DFT results

V5Ni (P2/m) (+0.5% biaxial strain in the (001) plane) was studied in DFT-r2SCAN, where its lattice constant a equals 3.011 Å, its lattice constant b equals 4.201 Å, its lattice constant c equals 6.233 Å, its density equals 6.800 g/cm³, its mean distance to the nearest neighbour equals 2.501 Å and its shortest distance from Ni to its first shell of neighbours equals 2.501 Å.
Al2SbAs (P4/mmm, no. 123) was studied in DFT-r2SCAN, where its lattice constant a equals 3.914 Å, its lattice constant c equals 5.487 Å, its density equals 4.952 g/cm³, its mean distance to the nearest neighbour equals 2.744 Å, its shortest distance from Al to its first shell of neighbours equals 2.744 Å and its longest distance from Al to its first shell of neighbours equals 2.767 Å.
Co2NiGa3 (P4/mmm, no. 123) was studied in DFT-r2SCAN, where its lattice constant a equals 2.777 Å, its lattice constant c equals 9.072 Å, its density equals 9.153 g/cm³, its mean distance to the nearest neighbour equals 2.472 Å and its mean distance from Ni to its 14 nearest neighbours equals 2.658 Å.
Within DFT-r2SCAN, matlockite-type SrFBr (P4/nmm, no. 129) is found to have a lattice constant a of 4.225 Å, a lattice constant c of 7.383 Å, a density of 4.699 g/cm³ and a mean distance to the nearest neighbour of 2.753 Å. In experiments on it, a = 4.217, c = 7.337 Å.
Within DFT-r2SCAN, AuCuIn4 (P4/mmm, no. 123) is found to have a lattice constant a of 4.531 Å, a lattice constant c of 6.508 Å, a density of 8.944 g/cm³, a mean distance to the nearest neighbour of 2.759 Å, a shortest distance from Au to its first shell of neighbours of 2.837 Å and a longest distance from Au to its first shell of neighbours of 2.837 Å.
Within DFT-HSE06, Cd4SSe3 (Pmn2_1, no. 31) (1.5 GPa) is found to have a lattice constant a of 8.526 Å, a lattice constant b of 7.384 Å, a lattice constant c of 6.948 Å, a density of 5.456 g/cm³, a mean distance to the nearest neighbour of 2.569 Å and a shortest distance from Cd to its first shell of neighbours of 2.531 Å.
LuCoPO (P4/nmm, no. 129) (+0.75% equibiaxial strain in (001)) was studied in DFT-r2SCAN, where its lattice constant a equals 3.800 Å, its lattice constant c equals 7.688 Å, its density equals 8.402 g/cm³, its mean distance to the nearest neighbour equals 2.191 Å, its shortest distance from P to its first shell of neighbours equals 2.195 Å and its longest distance from P to its first shell of neighbours equals 2.195 Å.
elemental nitrogen (N) (C222_1, no. 20) (1 GPa) was studied in HSE06+D3 (remark: doubtful: two programs disagree under rVV10), where its lattice constant a equals 3.882 Å, its lattice constant c equals 6.324 Å, its shortest distance from N to its first shell of neighbours equals 1.102 Å, its longest distance from N to its first shell of neighbours equals 1.102 Å and its change in volume equals -13.96 %.
Co4Al3Ge (Pmmm, no. 47) was studied in DFT-r2SCAN, where its lattice constant a equals 2.848 Å, its lattice constant b equals 4.010 Å, its lattice constant c equals 8.015 Å, its density equals 7.063 g/cm³, its mean distance to the nearest neighbour equals 2.433 Å and its mean distance from Al to its 14 nearest neighbours equals 2.623 Å.
Within DFT-r2SCAN, Zn3Al (Pm-3m) is found to have a lattice constant a of 3.904 Å, a density of 6.229 g/cm³ and a mean distance to the nearest neighbour of 2.760 Å.
Al4As3Sb (Pmm2, no. 25) (-0.5% equibiaxial strain in (001)) was studied in DFT-r2SCAN, where its lattice constant a equals 4.082 Å, its lattice constant b equals 8.173 Å, its lattice constant c equals 5.823 Å, its density equals 3.885 g/cm³, its mean distance to the nearest neighbour equals 2.483 Å and its shortest distance from Al to its first shell of neighbours equals 2.448 Å.
La2NiAg (R3m, no. 160) was studied in DFT-r2SCAN, where its lattice constant a equals 4.170 Å, its lattice constant c equals 22.19 Å, its density equals 6.624 g/cm³ and its mean distance to the nearest neighbour equals 2.946 Å.
Within DFT-PBEsol, Ta5Pt (Cmmm, no. 65) is found to have a lattice constant a of 4.582 Å, a lattice constant b of 13.44 Å, a lattice constant c of 3.325 Å, a density of 17.84 g/cm³ and a mean distance to the nearest neighbour of 2.780 Å.
Within DFT-r2SCAN, zinc germanium diphosphide (ZnGeP2) (P-4m2, no. 115) is found to have a lattice constant a of 3.805 Å, a lattice constant c of 5.480 Å, a density of 4.185 g/cm³ and a mean distance to the nearest neighbour of 2.340 Å. As measured, ZnGeP2 (chalcopyrite, I-42d) has a density of 4.17 g/cm³.
Within r2SCAN+D3(BJ), HfZr2S2Se4 (P3m1, no. 156) (3 GPa) is found to have a lattice constant a of 3.684 Å, a lattice constant c of 17.42 Å, a density of 6.009 g/cm³, a mean distance to the nearest neighbour of 2.606 Å, a shortest distance from Zr to its first shell of neighbours of 2.544 Å and a longest distance from Zr to its first shell of neighbours of 2.672 Å.
RbYIn2I6 (R3, no. 146) was studied in DFT-r2SCAN, where its lattice constant a equals 8.652 Å, its lattice constant c equals 22.33 Å, its density equals 4.010 g/cm³ and its mean distance to the nearest neighbour equals 3.179 Å.
Within DFT-r2SCAN, HfScAu8Zn2 (P-1) is found to have a lattice constant a of 4.997 Å, a lattice constant b of 6.990 Å, a lattice constant c of 7.115 Å, a density of 15.30 g/cm³, a mean distance to the nearest neighbour of 2.772 Å and a shortest distance from Zn to its first shell of neighbours of 2.698 Å.
LaAlTe2 (P1, no. 1) was studied in DFT-PBEsol, where its lattice constant a equals 4.369 Å, its lattice constant b equals 4.398 Å, its lattice constant c equals 6.251 Å, its density equals 6.211 g/cm³, its mean distance to the nearest neighbour equals 2.863 Å and its mean distance from La to its 9 nearest neighbours equals 3.258 Å.
Within r2SCAN+rVV10, NiO2F2 (P-1, no. 2) (uniaxial strain ε = +1.2% along [010]) is found to have a lattice constant a of 4.707 Å, a lattice constant b of 4.942 Å, a lattice constant c of 5.281 Å, a density of 3.950 g/cm³, a mean distance to the nearest neighbour of 1.604 Å and a shortest distance from F to its first shell of neighbours of 1.821 Å.
Within DFT-HSE06, chalcopyrite copper gallium ditelluride (uniaxial strain ε = -0.75% along [001]) is found to have a lattice constant a of 6.079 Å, a lattice constant c of 11.94 Å, a density of 5.847 g/cm³, a mean distance to the nearest neighbour of 2.606 Å, a shortest distance from Te to its first shell of neighbours of 2.594 Å and a longest distance from Te to its first shell of neighbours of 2.640 Å. When unstrained CuGaTe2 (chalcopyrite, I-42d) is measured, a = 5.99 Å (X-ray diffraction) and the density is 5.99 g/cm³.
Within DFT-r2SCAN, Ta2VC2 (R-3m, no. 166) is found to have a lattice constant a of 3.085 Å, a lattice constant c of 21.61 Å, a density of 12.21 g/cm³ and a mean distance to the nearest neighbour of 2.140 Å. Measurements on it find a = 3.045, c = 21.81 Å (powder).
Sn2Pb3Se2Te3 (R3m, no. 160) was studied in DFT-r2SCAN, where its lattice constant a equals 4.474 Å, its lattice constant c equals 54.76 Å, its density equals 7.345 g/cm³ and its mean distance to the nearest neighbour equals 3.128 Å.
HgP2 (Pna2_1, no. 33) was studied in DFT-r2SCAN, where its lattice constant a equals 9.870 Å, its lattice constant b equals 5.443 Å, its lattice constant c equals 5.152 Å, its density equals 6.300 g/cm³, its mean distance to the nearest neighbour equals 2.287 Å and its mean distance from P to its 2 nearest neighbours equals 2.193 Å.
stannite Cu2CdSnS4 (I-42m) (+1.2% uniaxial strain along [001]) was studied in DFT-r2SCAN, where its lattice constant a equals 5.557 Å, its lattice constant c equals 11.01 Å, its density equals 4.752 g/cm³, its mean distance to the nearest neighbour equals 2.358 Å, its shortest distance from Cu to its first shell of neighbours equals 2.313 Å and its longest distance from Cu to its first shell of neighbours equals 2.313 Å. Measurements on unstrained Cu2CdSnS4 (tetragonal, I-42m) find a = 5.59, c = 10.84 Å and a density of 4.77 g/cm³ (X-ray density).
Within DFT-r2SCAN, YNiAs (P6_3/mmc, no. 194) is found to have a lattice constant a of 4.019 Å, a lattice constant c of 7.774 Å, a density of 6.795 g/cm³ and a mean distance to the nearest neighbour of 2.556 Å.
Within DFT-PBEsol, tetragonal yttrium disilicide is found to have a lattice constant a of 3.912 Å, a lattice constant c of 14.68 Å, a density of 4.289 g/cm³ and a mean distance to the nearest neighbour of 2.562 Å. As measured, it has a = 4.04, c = 13.42 Å (alpha-ThSi2 type) and a density of 4.39 g/cm³ (tetragonal, theoretical density).
Within DFT-HSE06, Li2Tl2STe3 (C2, no. 5) (-0.5% equibiaxial strain in (001)) is found to have a lattice constant a of 13.79 Å, a lattice constant b of 6.357 Å, a lattice constant c of 6.263 Å, a density of 5.611 g/cm³, a mean distance to the nearest neighbour of 2.588 Å and a shortest distance from Tl to its first shell of neighbours of 2.589 Å.
Within DFT-r2SCAN, SrPbSn2O6 (R3, no. 146) is found to have a lattice constant a of 5.577 Å, a lattice constant c of 16.86 Å, a density of 6.892 g/cm³, a mean distance to the nearest neighbour of 2.135 Å, a shortest distance from Pb to its first shell of neighbours of 2.356 Å and a longest distance from Pb to its first shell of neighbours of 2.356 Å.
HfNbMo2N4 (P3m1, no. 156) was studied in DFT-r2SCAN, where its lattice constant a equals 2.969 Å, its lattice constant c equals 11.07 Å, its density equals 10.21 g/cm³ and its mean distance to the nearest neighbour equals 2.169 Å.
CaZn2Si2 (I4/mmm, no. 139) was studied in DFT-r2SCAN, where its lattice constant a equals 4.200 Å, its lattice constant c equals 10.14 Å, its density equals 4.216 g/cm³, its mean distance to the nearest neighbour equals 2.577 Å and its mean distance from Si to its 5 nearest neighbours equals 2.471 Å. Experiment gives it a = 4.173, c = 10.576 Å (single crystal, single-crystal X-ray diffraction).
Within DFT-r2SCAN, Zr3Ti3Ge2Si (P-62m, no. 189) is found to have a lattice constant a of 7.044 Å, a lattice constant c of 3.759 Å, a density of 6.071 g/cm³, a mean distance to the nearest neighbour of 2.681 Å and a mean distance from Ti to its 12 nearest neighbours of 2.927 Å.
Ba4Hf3TiO12 (Amm2, no. 38) was studied in DFT-r2SCAN, where its lattice constant a equals 16.44 Å, its lattice constant b equals 5.881 Å, its lattice constant c equals 5.899 Å, its density equals 7.715 g/cm³ and its mean distance to the nearest neighbour equals 2.191 Å.